First-principles data

| compound | symmetry | method | atomic volume [Å³/atom] | experimental value |
|---|---|---|---|---|
| Al2W3O12 | Pbcn | HSEsol | 15.2 | - |
| La2Zr2O7 | Fd-3m | vdW-DF-cx | 14.2 | volume = 14.26 Å³/atom (diffraction) |
| CsSc(SeO3)2 | Pnma | rVV10 | 17.3 | volume = 17.12 Å³/atom (298 K, diffraction) |
| RhSn2 | I4/mcm | BLYP | 21.8 | volume = 19.37 Å³/atom (diffraction) |
| B2 HfRh | - | r2SCAN meta-GGA | 17.2 | volume = 16.80 Å³/atom (diffraction) |
| Hg3AsS4Cl | P63mc | HSE06+D3 | 23.3 | - |
| Cs2W3O9(TeO3) | P63 | GGA-PBE | 17.1 | volume = 16.03 Å³/atom (296 K, diffraction) |
| ThRh3 | Pm-3m | PET-OMATPES (a learned potential that was trained on r²SCAN), at its own relaxed structure and not DFT's | 17.4 | volume = 17.73 Å³/atom (diffraction) |
| GdMnO3 | Pnma | PBE+D3 | 11.4 | volume = 11.59 Å³/atom (diffraction) |
| Heusler Co2VGa | - | DFT-LDA | 11.1 | volume = 12.08 Å³/atom (diffraction) |
| α-Pt2Si | - | LAK | 15.9 | volume = 15.49 Å³/atom (diffraction) |
| FeAl | Pm-3m | r²SCAN+D3 | 12.3 | volume = 12.32 Å³/atom (diffraction) |